Computed values

Experiment gives LaPO4 (monazite, P21/c) a density of 5.08 g/cm³ (calculated from cell). According to r2SCAN, LaPO4 (lanthanum phosphate) [P213] has a crystallographic density D_x of 4.76 g cm⁻³ and a crystal binding energy relative to isolated atoms of 6.33 eV atom⁻¹.
At the r2SCAN+U level, Sr3Fe2O5 [Cmmm] shows a computed smallest direct band-gap energy E_g,dir of 1.80 eV.
At the r2SCAN+DMFT at 600 K with J = 1 eV and a fixed double counting, paramagnetic level, VMn [Pm-3m] (j: 1.0, double counting: fixed, bands: r2scan, kelvin: 600) shows a PM-state E_gap (DMFT) of 0.0 eV, a m*/m_DFT from DMFT of 1.35, a largest PM-state long-lived site magnetic moment along one axis calculated with DMFT of 0.21 μB and a largest instantaneous local magnetic moment along one axis from DMFT of 2.09 μB.
According to HSE06, Ba5Sb3 [P63/mcm] has a computed bandgap energy of 0.33 eV.
According to r2SCAN, CuGaO3 [Ibca] has an atomic volume of 9.8 Å3/atom.
At the r2SCAN level, IrNiO4 [Cmmm] shows an atomic volume of 10.2 Å3/atom.
According to r2SCAN, Zr5Al2C3 [R-3m] has a magnetization M of 0.00 μB/atom.
According to r2SCAN, Al2MgSiO6 [R-3m] has a crystallographic density D_x of 3.20 g cm⁻³, a decomposition energy ΔE_d (compound minus competing phases) of 297 meV per atom and a crystal binding energy relative to isolated atoms of 5.95 eV atom⁻¹.
At the r2SCAN level, InScN2 [R-3m] shows a computed smallest direct band-gap energy E_g,dir of 3.02 eV.
Experiment gives Sc2O3 (Ia-3) a volume of 11.96 Å³/atom (diffraction). According to r2SCAN, Sc2O3 (scandia) [Immm] has an atomic volume of 12.5 Å3/atom.
According to r2SCAN, NiTi2V2N3 [P63/mmc] has a ΔE_f of -1.27 eV atom⁻¹.
According to r2SCAN+rVV10, B2AsP [I-42d] has a crystallographic density D_x of 4.21 g cm⁻³, a decomposition energy ΔE_d (compound minus competing phases) of 9 meV per atom and a crystal binding energy relative to isolated atoms of 5.11 eV atom⁻¹.